Calculated properties

| crystal | space group | system | expt. | method | remark | result |
|---|---|---|---|---|---|---|
| LiNbO3-type MgTiO3 | R3c | Zr substituting for Ti, 1 in 8 | undoped MgTiO3 (R-3): band gap 3.7 eV (298 K) | HSE06 | - | calculated largest E<sub>g</sub> near the Fermi energy 5.083 eV; calculated ε(lowest unoccupied) − ε(highest occupied) 5.083 eV |
| Pb4S3Se | Pmmm | Cl substituting for Se, 1 in 4 | - | HSE06 | - | calculated largest E<sub>g</sub> near the Fermi energy 0.671 eV; calculated ε(lowest unoccupied) − ε(highest occupied) 0.000 eV |
| LaBSiO<sub>5</sub> stillwellite | P3<sub>1</sub>, #144 | neutral Si self-interstitial, supercell size: 24 atoms | - | SG4 | - | calculated largest E<sub>g</sub> near the Fermi energy 2.225 eV; calculated ε(lowest unoccupied) − ε(highest occupied) 2.225 eV |
| orthorhombic Ag1 C2 N3 | Pnma, #62 | - | - | DD-PBE0 | - | calculated largest E<sub>g</sub> near the Fermi energy 5.680 eV; calculated ε(lowest unoccupied) − ε(highest occupied) 5.680 eV |
| monoclinic Fe1 Na4 O3 | Cc, #9 | neutral Na monovacancy (site 4 of 4), supercell size: 32 atoms | - | DD-RSH-CAM | doubtful: the run may have ended in a false, metastable or unconverged electronic or spin state | calculated largest E<sub>g</sub> near the Fermi energy 1.168 eV; calculated ε(lowest unoccupied) − ε(highest occupied) 1.168 eV; net spin magnetisation per cell 15 μ_B |
| SrMoO4 | C2/c | Zr substituting for Mo, 1 in 4 | - | DD-RSH-CAM | doubtful | calculated largest E<sub>g</sub> near the Fermi energy 4.251 eV |
| Ac1 Br1 F1 I1 | - | 2D sheet | - | vdW-DF2 | - | calculated largest E<sub>g</sub> near the Fermi energy 3.639 eV; calculated ε(lowest unoccupied) − ε(highest occupied) 3.639 eV |
| theta-Al<sub>2</sub>O<sub>3</sub> | - | substitutional Re on the Al site (4-fold site), 6.25% Re substitution | undoped Al2O3 (θ, C2/m): band gap 7.4 eV | HSE12 | - | calculated largest E<sub>g</sub> near the Fermi energy 3.657 eV; calculated ε(lowest unoccupied) − ε(highest occupied) 3.657 eV; net spin magnetisation per cell 2 μ_B; highest spin magnetic moment among all atomic sites 1.105 μ_B |
| cubic B1 N1 | F-43m, #216 | substitutional As on the B site, 1 out of 27 | undoped B1 N1 (cubic, F-43m): band gap 6.1 eV | r2SCAN-L | - | calculated largest E<sub>g</sub> near the Fermi energy 3.607 eV; calculated ε(lowest unoccupied) − ε(highest occupied) 0.000 eV |
| monoclinic ordered Hf<sub>0.75</sub>Zr<sub>0.25</sub>SSe | P2/m, #10 | neutral Hf monovacancy (site 2 of 3), supercell size: 24 atoms | - | DD-r2SCANH | - | calculated largest E<sub>g</sub> near the Fermi energy 1.638 eV; calculated ε(lowest unoccupied) − ε(highest occupied) 1.638 eV |
| orthorhombic Ag1 In1 S1 Te1 | I2<sub>1</sub>2<sub>1</sub>2<sub>1</sub>, #24 | - | - | PBE0 | - | calculated largest E<sub>g</sub> near the Fermi energy 1.777 eV; calculated ε(lowest unoccupied) − ε(highest occupied) 1.777 eV |
| tetragonal O4 Sn1 Sr2 | P4<sub>2</sub>/ncm, #138 | substitutional Zn on the Sn site, 1 out of 4 | undoped O4 Sn1 Sr2 (Cmce): optical gap 4.6 eV (roughly, at an unstated temperature, by optical absorption) | SCAN0 | - | calculated largest E<sub>g</sub> near the Fermi energy 2.611 eV; calculated ε(lowest unoccupied) − ε(highest occupied) 0.000 eV; net spin magnetisation per cell 1.999 μ_B; highest spin magnetic moment among all atomic sites 0.550 μ_B |
| MgAg2InF7 | Imma | Cd substituting for In, 1 in 4 | - | r2SCAN | - | calculated largest E<sub>g</sub> near the Fermi energy 1.984 eV; calculated ε(lowest unoccupied) − ε(highest occupied) 0.000 eV |
| orthorhombic Ba2 Mn1 Te3 | Pnma, #62 | substitutional S on the Te site (site 3 of 3), 1 out of 24 | - | HSE06 | not the ground state | calculated largest E<sub>g</sub> near the Fermi energy 1.871 eV; calculated ε(lowest unoccupied) − ε(highest occupied) 1.871 eV; net spin magnetisation per cell 40 μ_B; highest spin magnetic moment among all atomic sites 4.601 μ_B |
| monoclinic Al5 As4 N1 | Cm, #8 | - | - | HSE06 | - | calculated largest E<sub>g</sub> near the Fermi energy 1.313 eV; calculated ε(lowest unoccupied) − ε(highest occupied) 1.313 eV |
| rhombohedral I6 K2 Sc1 Tl1 | R3, #146 | substitutional Te on the I site (site 2 of 2), 1 out of 24 | - | RS-DDH | doubtful | calculated largest E<sub>g</sub> near the Fermi energy 2.267 eV |
| trigonal Pb2 S2 Sn1 Te1 | P-3m1, #164 | neutral Sn antisite on the Pb site, supercell size: 24 atoms | - | PBEsol | doubtful: the k-points may have missed a band edge, or a crossing of bands | calculated largest E<sub>g</sub> near the Fermi energy 0.267 eV |
| monoclinic In2 N4 Sc1 Y1 | P2/m, #10 | neutral In monovacancy (site 1 of 2), supercell size: 32 atoms | - | HSEsol | - | calculated largest E<sub>g</sub> near the Fermi energy 1.749 eV; calculated ε(lowest unoccupied) − ε(highest occupied) 0.000 eV; net spin magnetisation per cell 3 μ_B; highest spin magnetic moment among all atomic sites 0.447 μ_B |
| rhombohedral N1 O3 Y3 | R-3m, #166 | substitutional C on the N site, 1 out of 4 | - | DD-r2SCANH | - | calculated largest E<sub>g</sub> near the Fermi energy 1.633 eV; calculated ε(lowest unoccupied) − ε(highest occupied) 0.000 eV; net spin magnetisation per cell 1 μ_B; highest spin magnetic moment among all atomic sites 0.391 μ_B |
| rhombohedral Ba1 Bi1 O3 | R3, #146 | - | - | r2SCAN+D3(BJ)-ATM | - | calculated largest E<sub>g</sub> near the Fermi energy 2.017 eV; calculated ε(lowest unoccupied) − ε(highest occupied) 2.017 eV |
| rhombohedral Mn3 O6 W1 | R-3, #148 | - | - | PBEsol | not the ground state | calculated largest E<sub>g</sub> near the Fermi energy 0.304 eV; calculated ε(lowest unoccupied) − ε(highest occupied) 0.304 eV |
| monoclinic Mg1 Pb3 S5 Sn1 | Cm, #8 | substitutional Bi on the Pb site (site 2 of 3), 1 out of 9 | - | r2SCAN+rVV10 | - | calculated largest E<sub>g</sub> near the Fermi energy 0.244 eV; calculated ε(lowest unoccupied) − ε(highest occupied) 0.000 eV |
| ilmenite-type ZnSnO<sub>3</sub> | R-3, #148 | substitutional Cd on the Sn site, 1 out of 8 | undoped ZnSnO3 (R-3): band gap 3.7 eV (powder, optical absorption) | HSE06 | - | calculated largest E<sub>g</sub> near the Fermi energy 1.950 eV; calculated ε(lowest unoccupied) − ε(highest occupied) 1.222 eV; net spin magnetisation per cell 2 μ_B; highest spin magnetic moment among all atomic sites 0.304 μ_B |
| trigonal ordered Mg<sub>0.375</sub>Zn<sub>0.625</sub>S<sub>0.625</sub>Te<sub>0.375</sub> | P3m1, #156 | substitutional Sb on the Zn site (site 5 of 5), 1 out of 15 | - | BEEF-vdW | - | calculated largest E<sub>g</sub> near the Fermi energy 0.588 eV; calculated ε(lowest unoccupied) − ε(highest occupied) 0.000 eV |